- tetragonal Zn₄AgBa₅ (space group P4/mmm, No. 123): PET-MAD-S 1.6 (machine-learned potential) bulk modulus K 26 GPa
- tetragonal PbAgZr (space group I4/mmm, No. 139): DFT-PBEsol ΔH_f -0.1 eV atom⁻¹
- monoclinic ZnHgCd₂Te₄ (space group Cm, No. 8): PET-MAD-S 1.6 (machine-learned potential) lowest q = 0 optical phonon frequency ν_opt (minus sign if imaginary) 22.41 cm⁻¹
- tetragonal Pb₆ScCa (space group P4/mmm, No. 123), on the lattice of CaScIn6: DFT-r2SCAN average nearest-neighbor distance 3.219 angstrom, average Pb-site bond length (12 nearest neighbors) 3.244 angstrom
- tetragonal ZnCd₄Se₅ (space group I4̄, No. 82): SCAN0 computed energy band gap 2.4 eV
- orthorhombic NbTlF₈ (space group Amm2, No. 38): DFT-PBEsol median photon energy hν for optical transitions 7.311 eV
- Mo2WPd3AlGe2 (space group Pm), on the lattice of Mo2WCo3AlGe2: DFT-r2SCAN D(E) averaged from about 0.2 eV below to about 0.2 eV above E_F 0.594 states/eV per atom
- rhombohedral CrF₆ (space group R3̄, No. 148): mBEEF computed energy band gap 1.9 eV
- TiNb3Co2Si4 (space group C2): DFT-r2SCAN Debye temperature (elastic) 610.4 K
- orthorhombic Sr₃GeH₂ (space group Cmcm, No. 63): DFT-PBEsol (remark: doubtful: the gap is so narrow that the bands may be inverted) electron effective mass 0.14 m0
- rhombohedral In₂B₂N₃As (space group R3m, No. 160): DFT-r2SCAN volume 13 Å³ per atom
- tetragonal ZnSe (space group P4₂/mnm, No. 136), +1.5% biaxial strain in the (100) plane: DFT-PBEsol volume 24 Å³ per atom; vs lab value: unstrained ZnSe (F-43m): volume = 22.55 Å³/atom (diffraction)
- rhombohedral Sn₅S₂Se₂Te (space group R3m, No. 160), +0.8% biaxial strain in the (10-10) plane: GW (G0W0@r²SCAN) (remark: doubtful) computed E_g (direct) 0.241 eV
- cubic RhFe₄Cr (space group F4̄3m, No. 216), +2.25% biaxial strain in the (001) plane, other dimensions held: DFT (LDA) (remark: doubtful) magnetic moment per atom 0.9 μ_B/atom
- Ta2V4FeIr (space group Pm), -0.5% uniaxial strain along [010]: DFT-r2SCAN volume 14 Å³ per atom
- tetragonal GaInLi₂Te₄ (space group I4̄2m, No. 121): PET-OMat-S (machine-learned potential) Hill shear modulus 12.00 GPa, isotropic Young's modulus in the Voigt–Reuss–Hill (VRH) scheme 31.19 GPa, single-crystal elastic constant C11 38.10 GPa, single-crystal elastic constant C12 25.29 GPa, single-crystal elastic constant C13 17.82 GPa, single-crystal elastic constant C33 36.86 GPa
- rhombohedral Sc₄CdSb₄Se (space group R3m, No. 160), on the lattice of CdAl4Sb4Se: DFT-r2SCAN electron effective mass 1.80 m0
- sigma-Ni2P2O7 (space group P21/c): DFT-PBEsol (remark: not the ground state) volume 10 Å³ per atom; vs lab value: volume = 10.42 Å³/atom (diffraction)
- tetragonal Al₃NiCo₂ (space group P4/mmm, No. 123): DFT-r2SCAN crystal density 6.248 g/cm³, average nearest-neighbor distance 2.451 angstrom, unit cell dimension a 2.828 angstrom, lattice parameter c 8.558 angstrom, average Co-site bond length (8 nearest neighbors) 2.450 angstrom
- monoclinic MnCuNaSe₂ (space group Cm, No. 8), +1.6% biaxial strain in the (001) plane: MACE-MPA-0 (machine-learned potential) volume 22 Å³ per atom
- hexagonal SnGaFeZr₆ (space group P6̄, No. 174), -3% biaxial strain in the (0001) plane: DFT (LDA) D(E) averaged from about 0.2 eV below to about 0.2 eV above E_F 1.285 states/eV per atom
- trigonal Hg₅MgS₂Te₄ (space group P3m1, No. 156), +1.2% biaxial strain in the (0001) plane: DFT-r2SCAN strain along the (0001) plane normal -0.968 %
- rhombohedral RuSr₃O₆ (space group R3̄, No. 148): SevenNet-l3i5 (machine-learned potential) (remark: without LO-TO splitting) ω_max(Γ) 641 cm⁻¹
- orthorhombic Pt₈Nb₃Ta (space group Immm, No. 71): DFT-HSE06 D(E) averaged from about 0.4 eV below to about 0.4 eV above E_F 0.322 states/eV per atom